PdNi (R-3m), (10-10) surface, 6.1 Å film | DFT (LDA) | WF: 5.35 eV
indium gallium aluminum phosphide In3Ga2AlP6 (P3m1), neutral P vacancy (V_P) (site 5 of 6), 36-atom simulation cell | DFT-PBEsol (remark: doubtful: two programs disagree under PBEsol) | total spin moment ms of the cell: 0.938 Bohr magnetons
AlBNAs(010) surface (Cm), 6.6 Å thick film | DFT-PBEsol | calculated minimum direct energy gap: 1.120 eV
KCaCO3F(11-20) surface (P-6m2), 7.7 Å thick film | DFT-PBE | calculated minimum direct energy gap: 3.798 eV
WMo (Cmmm), (010) surface, 8.9 Å film | DFT-PBEsol | surface formation energy: 3.33 J/m^2
diamond-cubic Ge (Fd-3m), (111) surface, 16.6 Å film, hydrogen-capped | DFT (r2SCAN) | IP: 4.56 eV
beryllium chloride (P-3m1), 2D slab, 3L | PBEsol+D3(BJ) | IP: 7.49 eV
Au-Ag-In compound AuAg9In2 (P4/mmm), Pt-on-Ag substitution (Pt_Ag) (site 3 of 4), Pt doping level: 5.56% | PW91 (remark: doubtful) | density of states within about 0.4 eV of the Fermi energy: 0.285 states/eV per atom
Li2TaSbO6 (R-3) | DFT-PBEsol | calculated electronic band gap: 3.05 eV
MoSeTe (P63mc), 2D slab, 4L | PBE+D3(BJ) (remark: doubtful) | WF: 5.39 eV
SnSTe (P3m1), 2D slab, 5L | r²SCAN+D3(BJ) (remark: doubtful) | WF: 5.72 eV
C15 ZrMn2 (Fd-3m), neutral Zr-on-Mn antisite, 24-atom cell, Zr-rich | SevenNet-l3i5 (machine-learned potential) | ΔEf: 1.23 eV
LuScSi2O7 (C2), N substituting for O (site 3 of 4), 1 in 21 | RPBE (remark: doubtful: it includes the strain energy of another functional's geometry) | substitutional energy: 4.66 eV
In3Ga2PAs4(11-20) surface (R3m), 6.3 Å thick film | DFT-PBE | IP: 5.01 eV
yttrium indium phosphide Y3InP4 (Pm-3m), neutral P vacancy (V_P) (next to 6 Y), 32-atom simulation cell | DFT (r2SCAN) | density of states within about 0.4 eV of the Fermi energy: 0.203 states/eV per atom
ordered Hf0.5Zr0.5O2 (I41/a) | HSE06@PBE | calculated minimum direct energy gap: 6.329 eV
Au-Sn compound Au5Sn (R32) | DFT-PBEsol | density of states within about 0.4 eV of the Fermi energy: 0.270 states/eV per atom
ordered SnSe0.5Te0.5(11-20) surface (R-3m), 8.8 Å thick film | DFT (LDA) | calculated minimum direct energy gap: 0.740 eV
CoNiSi4 (P4/mmm), Al substituting for Si, under -1% of biaxial strain in the (001) plane, 1 in 16 | optB88-vdW | density of states within about 0.4 eV of the Fermi energy: 0.215 states/eV per atom
tantalum tungsten selenide TaWSe4 (P-6m2), neutral Se vacancy (V_Se) (next to 3 Ta), 24-atom simulation cell | PBE+D3(BJ) (remark: doubtful) | density of states within about 0.4 eV of the Fermi energy: 0.344 states/eV per atom
monoclinic lanthanum tantalate (P21/c) | DFT (r2SCAN) | cell parameter a: 7.677 angstrom | b: 5.576 angstrom | lattice constant c: 7.818 angstrom [measured: a = 7.701, b = 5.561 Å (monoclinic P21/c, ceramic, powder XRD, on the paper's own axes)]
lead(II) sulfide, 2D slab | DFT-PBEsol | IP: 4.40 eV
hafnium zirconium tin oxide Hf3Zr2SnO2 (C2) | SCAN | calculated electronic band gap: 0.00 eV
ordered Mg0.5Cd0.5Ag (Fm-3m) | DFT-PBEsol | average volume per atom: 17.8 Å^3/atom [measured: volume = 18.29 Å³/atom (diffraction)]
MnP-type palladium monosilicide(100) surface, 5.5 Å thick film | WC (remark: doubtful: it includes the strain energy of another functional's geometry) | surface formation energy: 1.85 J/m^2
Cu2O (Pn-3m), (111) surface, 9.8 Å film | vdW-DF-cx | IP: 4.93 eV [measured: ionisation energy = 5.78 eV ((111) face, 90 K, 6 eV laser photoemission)]
FeGe2 (I4/mcm) | DFT-PBE (remark: not the ground state) | net magnetization: 0.39 μ_B/atom
InB2P3 (Imm2), (100) surface, 6.8 Å film | DFT-PBEsol | surface formation energy: 0.93 J/m^2
PdSeS (Pca21), (100) surface, 11.4 Å film | DFT-PBE | WF: 5.07 eV
ilmenite-type ZnTiO3 (R-3) | MACE-MPA-0 (machine-learned potential) | average volume per atom: 10.7 Å^3/atom
Al4InP3Sb2 (Cm) | DFT (r2SCAN) | calculated electronic band gap: 1.22 eV
ordered AlP0.8As0.2(11-20) surface (R3m), 7.8 Å thick film | hybrid DFT (HSE06) | IP: 6.13 eV